Calculated properties

* Cr6Fe8Ni8As7 (I-42m, tetragonal): DFT (PBE) a-axis lattice constant 7.989 Å, c-axis lattice parameter 11.47 Å
* Ti2PtSiGe (I4/m, tetragonal): DFT (r2SCAN) a-axis lattice constant 8.906 Å, c-axis lattice parameter 7.663 Å, crystal density 8.557 g/cm^3, mean nearest-neighbor separation 2.470 Å
* CoPt3Ni2Si3 (Imm2): DFT (r2SCAN) a-axis lattice constant 2.872 Å, lattice parameter b 4.259 Å, c-axis lattice parameter 19.69 Å, crystal density 11.66 g/cm^3, mean nearest-neighbor separation 2.341 Å
* CaMgGe (P-62m), +2.4% uniaxial strain along [0001]: DFT (r2SCAN) a-axis lattice constant 7.273 Å, c-axis lattice parameter 4.584 Å, crystal density 3.250 g/cm^3, mean nearest-neighbor separation 2.891 Å, shortest Mg–X distance (X in the first shell) 2.767 Å, longest Mg bond length in the first coordination shell 3.531 Å
* CsFeO6I (P312, trigonal), at 5 GPa: DFT (r2SCAN) a-axis lattice constant 4.963 Å, c-axis lattice parameter 6.477 Å, crystal density 4.947 g/cm^3, mean nearest-neighbor separation 1.984 Å, average nearest-neighbor distance at the 6-coordinate Cs site 2.896 Å
* NaGaCr2O8 (C2/m, monoclinic), +1.2% biaxial strain in the (100) plane: hybrid DFT (HSE06) a-axis lattice constant 8.507 Å, lattice parameter b 5.512 Å, c-axis lattice parameter 7.036 Å, crystal density 3.268 g/cm^3, mean nearest-neighbor separation 1.719 Å, shortest Ga–X distance (X in the first shell) 1.965 Å
* palladium silicide (Pd2Si) (P63/mmc, hexagonal): DFT (r2SCAN) a-axis lattice constant 4.164 Å, c-axis lattice parameter 5.654 Å, crystal density 9.423 g/cm^3, mean nearest-neighbor separation 2.532 Å, shortest Pd–X distance (X in the first shell) 2.404 Å, longest Pd bond length in the first coordination shell 2.827 Å [lab value: Pd2Si (Fe2P type, P-62m): density 9.589 g/cm³ (X-ray density)]
* AgZnGaS3 (Cm), +2% biaxial strain in the (001) plane: hybrid DFT (HSE06) a-axis lattice constant 13.25 Å, lattice parameter b 3.898 Å, c-axis lattice parameter 5.576 Å, crystal density 4.356 g/cm^3, mean nearest-neighbor separation 2.335 Å, shortest Zn–X distance (X in the first shell) 2.318 Å
* Sc3Ru2Ga (P4/mmm): DFT (r2SCAN) a-axis lattice constant 3.259 Å, c-axis lattice parameter 9.683 Å, crystal density 6.567 g/cm^3, mean nearest-neighbor separation 2.770 Å, shortest Sc–X distance (X in the first shell) 2.725 Å, longest Sc bond length in the first coordination shell 3.541 Å
* hafnium triselenide (HfSe3) (P21/m, monoclinic), -0.75% uniaxial strain along [010]: HSE06+D3 a-axis lattice constant 5.373 Å, lattice parameter b 3.682 Å, c-axis lattice parameter 9.624 Å, crystal density 7.307 g/cm^3, mean nearest-neighbor separation 2.518 Å, shortest Se–X distance (X in the first shell) 2.344 Å [lab value: HfSe3 (P21/m): a = 5.379 Å (295 K, powder X-ray diffraction, on the paper's own axes)]
* Ta2Ru5Co (P4/mmm, tetragonal): DFT (r2SCAN) a-axis lattice constant 3.847 Å, c-axis lattice parameter 7.641 Å, crystal density 13.60 g/cm^3, mean nearest-neighbor separation 2.687 Å, shortest Ru–X distance (X in the first shell) 2.676 Å, longest Ru bond length in the first coordination shell 2.746 Å
* CrMnO3 (Pna21, orthorhombic): PBE+U a-axis lattice constant 5.277 Å, lattice parameter b 5.240 Å, c-axis lattice parameter 7.358 Å
* Ca2BiGaS5 (Cmc21), at 6 GPa: DFT (r2SCAN) a-axis lattice constant 3.770 Å, lattice parameter b 16.94 Å, c-axis lattice parameter 11.71 Å, crystal density 4.610 g/cm^3, mean nearest-neighbor separation 2.501 Å, average nearest-neighbor distance at the 5-coordinate Ga site 2.489 Å
* ordered Hf0.5Zr0.5SeTe (Cm, monoclinic): r2SCAN+D3(BJ) a-axis lattice constant 14.61 Å, lattice parameter b 3.871 Å, c-axis lattice parameter 6.706 Å, crystal density 6.730 g/cm^3, mean nearest-neighbor separation 2.737 Å, cell angle beta (conventional cell) 117.3 deg
* CsCu2P (I41/amd, tetragonal), at 1 GPa: hybrid DFT (HSE06) a-axis lattice constant 7.637 Å, c-axis lattice parameter 8.270 Å, crystal density 4.007 g/cm^3, mean nearest-neighbor separation 2.539 Å, shortest Cu–X distance (X in the first shell) 2.171 Å, longest Cu bond length in the first coordination shell 2.171 Å
* ordered Sb0.5P0.5As2Al2 (Imm2, orthorhombic): DFT (r2SCAN) a-axis lattice constant 4.025 Å, lattice parameter b 4.029 Å, c-axis lattice parameter 29.95 Å, crystal density 3.831 g/cm^3, mean nearest-neighbor separation 2.473 Å, shortest Sb–X distance (X in the first shell) 2.798 Å
* TiPtNi2Si4 (Pm), -1% uniaxial strain along [001]: DFT (r2SCAN) a-axis lattice constant 5.435 Å, lattice parameter b 3.430 Å, c-axis lattice parameter 5.886 Å, crystal density 7.155 g/cm^3, mean nearest-neighbor separation 2.344 Å, shortest Si–X distance (X in the first shell) 2.276 Å
* InGa2B2Bi5 (R3m, rhombohedral), +2.4% biaxial strain in the (0001) plane: DFT (r2SCAN) a-axis lattice constant 4.383 Å, c-axis lattice parameter 53.48 Å, crystal density 7.395 g/cm^3, mean nearest-neighbor separation 2.574 Å, shortest In–X distance (X in the first shell) 2.858 Å, longest In bond length in the first coordination shell 2.913 Å
* La2P (I4/mmm, tetragonal), -1.5% biaxial strain in the (001) plane: DFT (r2SCAN) a-axis lattice constant 4.326 Å, c-axis lattice parameter 17.21 Å, crystal density 6.369 g/cm^3, mean nearest-neighbor separation 3.106 Å, shortest La–X distance (X in the first shell) 3.059 Å, longest La bond length in the first coordination shell 3.197 Å
* RuNi2Cu2 (Imm2, orthorhombic): DFT (r2SCAN) a-axis lattice constant 2.516 Å, lattice parameter b 3.641 Å, c-axis lattice parameter 12.62 Å, crystal density 9.927 g/cm^3, mean nearest-neighbor separation 2.477 Å
* FeCoNi2B4 (Pm, monoclinic): DFT (PBEsol) a-axis lattice constant 3.891 Å, lattice parameter b 2.986 Å, c-axis lattice parameter 5.300 Å, crystal density 7.429 g/cm^3, mean nearest-neighbor separation 1.943 Å, cell angle beta (conventional cell) 90.90 deg
* cupric oxide (CuO) (P42/mmc, tetragonal), +0.75% biaxial strain in the (110) plane: DFT (r2SCAN) a-axis lattice constant 2.890 Å, c-axis lattice parameter 5.174 Å, crystal density 6.116 g/cm^3, mean nearest-neighbor separation 1.939 Å, shortest Cu–X distance (X in the first shell) 1.939 Å, longest Cu bond length in the first coordination shell 1.939 Å [lab value: unstrained CuO (tenorite, C2/c): density 6.509 g/cm³ (299 K, X-ray density)]
* Ba3Au2Zn2P4 (P-3m1, trigonal), -3% biaxial strain in the (0001) plane: DFT (r2SCAN) a-axis lattice constant 4.190 Å, c-axis lattice parameter 17.00 Å, crystal density 6.817 g/cm^3, mean nearest-neighbor separation 2.680 Å, shortest Ba–X distance (X in the first shell) 3.216 Å, longest Ba bond length in the first coordination shell 3.675 Å
* CrPt5As (P4/mmm, tetragonal): DFT (PBEsol) a-axis lattice constant 3.901 Å, c-axis lattice parameter 7.105 Å, crystal density 16.93 g/cm^3, mean nearest-neighbor separation 2.595 Å